According to HSE06, InBi (P42/mnm) has a calculated energy gap of 0.0 eV.
At the r2SCAN+D3(BJ) level, ordered Hf<sub>0.5</sub>Ti<sub>0.5</sub>Te<sub>2</sub> (P2/m) shows a calculated energy gap of 0.0 eV.
According to HISS, Al<sub>5</sub>PBi<sub>2</sub>Sb<sub>2</sub> (R3m) ((0001)-plane biaxial strain: +1.6%, cell clamped out of plane) has a calculated energy gap of 0.7 eV.
According to HSE06, W3Ge (Pm-3n) (on the lattice of Cr3Ge) has a calculated energy gap of 0.0 eV.
According to HSE06, CaSi<sub>3</sub>Ge (Fmm2) has a calculated energy gap of 0.0 eV.
At the SOGGA11 level, AuNaRb<sub>2</sub>O (P4/mmm) shows a calculated energy gap of 0.8 eV.
According to HSEsol, K2AuBr4 (P4/mmm) (remark: doubtful: a missing or small moment may come from starting with too little spin, or none) has a calculated energy gap of 0.0 eV.
According to M06-SX, Al<sub>3</sub>CuP<sub>2</sub>Se<sub>2</sub> (P-4m2) ((001)-plane biaxial strain: +2%, cell clamped out of plane) has a calculated energy gap of 2.2 eV.
At the PBEsol+DMFT level, AlCrBi<sub>2</sub>O<sub>6</sub> (R3) shows a calculated energy gap of 2.8 eV.
According to r2SCAN, Ti2GaAl3 (R-3m) has a calculated energy gap of 0.0 eV.
At the HSE06 level, ordered ZrS<sub>0.5</sub>Se<sub>0.5</sub>Te (R3m) shows a calculated energy gap of 0.8 eV.
At the HSE06 level, rock-salt BaSe (Fm-3m) shows a calculated energy gap of 2.8 eV. Experiment gives it a band gap of 3.6 eV.
At the HISS+SOC level, ordered In<sub>0.5</sub>Al<sub>0.5</sub>Au (P4/mmm) shows a calculated energy gap of 0.0 eV.
At the HSE06+D3(BJ) level, Pt<sub>2</sub>TiSe<sub>4</sub>Te<sub>2</sub> (P-3m1) (uniaxially strained by +2% along [11-20]) shows a calculated energy gap of 0.0 eV.
According to GW (G₀W₀@HSE06), MgCdZn2O4 (P-42m) has a calculated energy gap of 2.9 eV.
According to r2SCAN+rVV10, TiBaAs<sub>2</sub>O<sub>8</sub> (P-3m1) has a calculated energy gap of 2.9 eV.
At the optB86b-vdW level, Pt<sub>4</sub>MoHf (Pmmm) shows a calculated energy gap of 0.0 eV.
At the N12-SX level, ZnV2O6 (C2) shows a calculated energy gap of 4.1 eV. Experiment gives ZnV2O6 (C2/m) a band gap of 2.09 eV (powder, diffuse reflectance).
According to HISS, V<sub>3</sub>C<sub>2</sub>N (Immm) ((001)-plane biaxial strain: +1.5%, cell clamped out of plane) has a calculated energy gap of 0.0 eV.
At the evGW@r2SCAN level, magnesium metasilicate (MgSiO<sub>3</sub>) (Ibam) shows a calculated energy gap of 8.1 eV. As measured, MgSiO3 (enstatite, Pbca) has a band gap of 8.8 eV (300 K, normal-incidence specular reflectance).
According to HSE06, CdAg<sub>2</sub>GeS<sub>4</sub> (I-4) has a calculated energy gap of 2.0 eV. Experiment gives CdAg2GeS4 (Pna21) a band gap of 2.32 eV (UV/vis/NIR diffuse reflectance).
According to HSE06, RuMoNbTi (F-43m) has a calculated energy gap of 0.0 eV.
At the HSE06 level, SnPb2O4 (P1) (+1.5% biaxial strain in the (001) plane) shows a calculated energy gap of 2.8 eV.
At the DSH level, SrSiSO<sub>6</sub> (P312) shows a calculated energy gap of 8.5 eV.
According to r2SCAN, Sn<sub>3</sub>CdZnO<sub>8</sub> (Cm) (uniaxially strained by +1% along [010]) has a calculated energy gap of 1.9 eV.
At the TPSS level, Pd<sub>2</sub>YGe<sub>2</sub> (I4/mmm) (uniaxially strained by +1% along [100]) shows a calculated energy gap of 0.0 eV.
At the HSE06 level, Al<sub>2</sub>Ga<sub>2</sub>N<sub>3</sub>As (Cmm2) (cell parameters taken from Ga<sub>2</sub>Al<sub>2</sub>N<sub>3</sub>P) shows a calculated energy gap of 0.3 eV.
According to HSEsol, Pb<sub>3</sub>SnS<sub>3</sub>Se (Pmmm) has a calculated energy gap of 0.0 eV.
According to DD-RSH-CAM+SOC, ordered Ba<sub>0.75</sub>Ca<sub>0.25</sub>Te (Cmmm) has a calculated energy gap of 2.3 eV.
At the PBE0+SOC level, Pb2CdSnSe4 (R3m) shows a calculated energy gap of 0.8 eV.
According to PBEsol+DMFT, PtMo<sub>3</sub>GeSi<sub>3</sub> (P4mm) has a calculated energy gap of 0.0 eV.
According to HSEsol, RbHS (P21/m) has a calculated energy gap of 4.2 eV.